a (010)-oriented MgCd2Se3 surface (Imm2) (t_film = 19.2 Å) was studied in r²SCAN, where its ionisation energy equals 6.28 eV.
Within HISS, a (100)-oriented RuNbO4 surface (P-421m) (t_film = 9.6 Å) is found to have an ionisation energy of 7.12 eV.
A nanosheet of Sb4S3Se3 (Pmc21) (1 monolayer) was studied in HSE06@PBE (remark: doubtful), where its ionisation energy equals 5.83 eV.
Within rev-vdW-DF2, a nanosheet of GaTeSiAs (P3m1) (layer count 3) (remark: doubtful) is found to have an ionisation energy of 5.26 eV.
a (11-20)-oriented In2Ga2N3As surface (R3m) (t_film = 7.1 Å) was studied in r2SCAN+D3(BJ)-ATM, where its ionisation energy equals 5.12 eV.
Within r2SCAN+D3(BJ), a (11-20)-oriented RbGeO6I surface (P312) (t_film = 10.1 Å) is found to have an ionisation energy of 6.60 eV.
Within r2SCAN+rVV10, a (100)-oriented Pb2SnSe3 surface (Cmmm) (t_film = 9.1 Å) is found to have an ionisation energy of 4.23 eV.
a (001)-oriented Zr2N2O surface (C2/m) (t_film = 12.2 Å) was studied in r2SCAN+D3(BJ)-ATM, where its ionisation energy equals 5.53 eV.
Within HSE06, a (100) surface slab of CaAl2Te4 (about 12 Å thick, orientation given in the ordered crystal's axes, with sulfur in place of the outermost tellurium) is found to have an ionisation energy of 6.10 eV.
The (110) surface of SrHN (I4mm) (10.6 Å film) was studied in HSE06, where its ionisation energy equals 2.90 eV.
Within r²SCAN, the (100) surface of Mg2AgGaSe4 (I-42m) (6.0 Å film) is found to have an ionisation energy of 6.00 eV.
Within LDA, a nanosheet of NiSe2 (nickel diselenide) is found to have an ionisation energy of 5.16 eV.
A nanosheet of Pt3NiO8 was studied in HISS, where its ionisation energy equals 9.43 eV.
The (010) surface of SiGe (Fmmm) (14.3 Å film, hydrogen-capped) was studied in r2SCAN+SOC, where its ionisation energy equals 4.39 eV.
The (001) face of SrSeO4 (strontium selenate) (P21/c) (t_film = 3.5 Å) was studied in mBEEF, where its ionisation energy equals 7.64 eV.
Within optB88-vdW, the (100) face of ZrS2 (zirconium disulfide) (P21/m) (t_film = 4.8 Å) is found to have an ionisation energy of 6.18 eV. As measured, ZrS2 (P-3m1) has an ionisation energy of 6.9 eV (single crystal, (001) face, photoemission threshold).
A (100) surface slab of Ca4GeS5 (about 9 Å thick, orientation given in the ordered crystal's axes, with lead in place of the outermost calcium) was studied in BLYP, where its ionisation energy equals 4.10 eV.
Within HSE12s, the (10-10) surface of BaGdO3 (R-3c) (5.3 Å film) (remark: doubtful: this k-mesh is coarse for a metal) is found to have an ionisation energy of 5.34 eV.
Within HSE06, a (11-20)-oriented Cd3Hg2Se5 surface (R3m) (t_film = 6.5 Å) is found to have an ionisation energy of 5.97 eV.
A nanosheet of WMoS3Se was studied in r2SCAN+SOC (remark: doubtful), where its ionisation energy equals 5.93 eV.
a (001)-oriented Cs2BaI4 surface (C2/m) (t_film = 9.3 Å) was studied in PBEsol, where its ionisation energy equals 5.44 eV.
Within LDA, the (10-10) surface of Cs2ScCoBr6 (P-3m1) (19.7 Å film) is found to have an ionisation energy of 3.23 eV.
The (100) surface of BeZnGe2As4 (I-4) (11.0 Å film) was studied in r2SCAN+D3(BJ)-ATM, where its ionisation energy equals 5.29 eV.
The (010) surface of YSbS3 (P21/m) (8.1 Å film) was studied in r²SCAN, where its ionisation energy equals 5.69 eV.
Within r²SCAN, a (010)-oriented Li3AlGa2O6 surface (Cm) (t_film = 13.8 Å) is found to have an ionisation energy of 6.12 eV.
A nanosheet of Ge3S2Se4 was studied in HSE06 (remark: doubtful: the result may owe much to the strain of another method's geometry), where its ionisation energy equals 5.80 eV.
Within PBEsol, a (001) surface slab of Sr2Sn (with a thickness of about 10 Å) is found to have an ionisation energy of 2.63 eV.
Within mTASK, a (11-20)-oriented KSrSb surface (P63/mmc) (t_film = 11.5 Å) is found to have an ionisation energy of 2.32 eV.
Within r²SCAN, a neutral palladium antisite on the selenium site (PdSe) in a sheet of PdSeO3 (palladium selenite) (40-atom supercell) (remark: doubtful) is found to have an ionisation energy of 5.37 eV.
Within PBEsol+D3, a nanosheet of InAlCl6 (C2) (layer count 2) is found to have an ionisation energy of 7.71 eV.
Within PBEsol, the (010) surface of BaN3Cl (P21/m) (8.9 Å film) is found to have an ionisation energy of 5.70 eV.
The (110) surface of CuBO2 (I-42d) (9.1 Å film) was studied in LDA, where its ionisation energy equals 5.24 eV.